Simulation summary

Formula & Symmetry & Case & Method & Remark & Result & experiment \\
\hline
Ag$_2$SI$_4$ & I4/m & - & r2SCANh & - & calculated E$_g$ (direct) 2.239 eV & - \\
MgLaNi2Bi2 & P-3m1 & - & r²SCAN & - & lowest zone-center optical phonon frequency (negative if imaginary) 54.15 cm^-1 & - \\
Cs$_2$SeF$_4$Cl$_2$ & I4/m & - & Hartree-Fock+SOC & - & calculated E$_g$ (direct) 9.825 eV & - \\
Hf-Zr-Ni-Ga compound Hf$_3$ZrNi$_2$Ga$_6$ & R3m & - & SevenNet-0 (machine-learned potential) & - & bulk modulus B$_0$ 144 GPa & - \\
gamma-Si$_3$N$_4$ & - & +3% biaxial strain in the (111) plane & MACE-MPA-0 (machine-learned potential) & - & elastic strain energy 38.89 meV atom⁻¹; direction-averaged in-plane stress σ$_{ip}$ (positive for tension) 22.68 GPa & - \\
LiCd2GaS4 & I-42m & - & HSE03 & - & calculated E$_g$ (direct) 2.849 eV; hole effective mass (harmonic mean over directions) 0.530 m_0; VRH shear modulus G 20.81 GPa; Young's modulus (Voigt–Reuss–Hill average) 54.93 GPa; c$_{11}$ 67.86 GPa; c$_{12}$ 38.79 GPa & - \\
Ru-Ni compound Ru$_3$Ni & P$\bar{6}$m2 & - & GGA-PBEsol & - & volume 12.7 Å³/atom & - \\
SrCaMgPBi & Cmc21 & - & GGA-PBEsol & - & transverse sound velocity v$_t$ of the polycrystalline aggregate 2.287 km/s; Debye temperature from elastic constants 247.4 K & - \\
Nb$_2$Ta$_2$CN$_2$ & Imm2 & - & HSE03 & - & calculated band gap 0.00 eV & - \\
Zr5TiSn2 & I4/mmm & +4.5% shear strain between [001] and [110] & HSE12s & - & DOS within ~0.2 eV of E$_F$ 0.851 states/eV per atom; elastic strain energy 11.77 meV atom⁻¹; stress in shear 3.886 GPa & - \\
lithium lanthanum tin oxide (LiLaSn$_2$O$_6$) & R3 & - & SevenNet-0+D3(BJ) (machine-learned potential) & - & VRH shear modulus G 58.91 GPa; Young's modulus (Voigt–Reuss–Hill average) 153.5 GPa; c$_{11}$ 215.7 GPa; c$_{12}$ 94.94 GPa; c$_{13}$ 89.20 GPa; c$_{33}$ 190.4 GPa & - \\
LaAlTa2O8 & P2/m & - & HLE17 & - & hole effective mass (harmonic mean over directions) 2.884 m_0 & - \\
indium rhodium fluoride (InRhF$_6$) & R$\bar{3}$ & - & r²SCAN & - & volume 13.1 Å³/atom & - \\
zinc-blende AlAs & F-43m & - & GW (G0W0@HSE06) & - & calculated E$_g$ (direct) 3.361 eV & smallest direct gap = 3.03 eV (zincblende, 300 K, excitonic gap, photoluminescence) \\
Lu$_2$SiO$_5$ & I4$_1$/amd & on the lattice of Sc2SiO5 & HSE & - & calculated E$_g$ (direct) 4.842 eV & unstrained Lu2SiO5 (C2/c): optical gap = 6.6 eV (8 K) \\
RuAsSe & P2$_1$/c & - & r²SCAN & - & lattice parameter a 6.104 Å; cell parameter along the b axis 6.088 Å; lattice constant c 6.173 Å; density 7.989 g cm⁻³; average nearest-neighbor distance ⟨d$_{NN}$⟩ 2.448 Å; conventional unit cell angle β 112.5 deg & density = 8.11 g/cm³ (arsenopyrite type, 298 K, X-ray density) \\
InGa$_5$P$_3$Sb$_3$ & P3m1 & at 3 GPa & PET-MAD-S 1.6+D3(BJ) (machine-learned potential) & - & lowest zone-center optical phonon frequency (negative if imaginary) 24.50 cm^-1 & - \\
BaSr2CaTe4 & P2/m & +0.5% biaxial strain in the (100) plane & GGA-PBEsol & without LO-TO splitting & highest phonon wavenumber at q = 0 (without LO–TO splitting) 166 cm^-1 & - \\
Si$_4$Ge$_3$Sn & R3m & - & vdW-DF3-opt1 & - & DOS within ~0.2 eV of E$_F$ 0.101 states/eV per atom & - \\
hafnium tantalum vanadium carbide (HfTaV$_2$C$_4$) & Cmmm & - & MS0 & - & volume 10.4 Å³/atom & - \\
InGaSb2 & P-4m2 & +3.6% shear strain between [110] and [001] & PBE0 & - & calculated E$_g$ (direct) 0.759 eV & unstrained Ga0.5In0.5Sb (alloy, F-43m): band gap = 0.34 eV \\
LaAlSeS & Pm & - & GGA-PBEsol & - & bulk modulus B$_0$ 64 GPa & - \\
scandium indium nitride (ScIn$_2$N$_3$) & Imm2 & - & DD-RSH-CAM & - & calculated band gap 2.20 eV & - \\
rock-salt SnAs & Fm-3m & - & HSE & - & DOS within ~0.4 eV of E$_F$ 0.283 states/eV per atom & - \\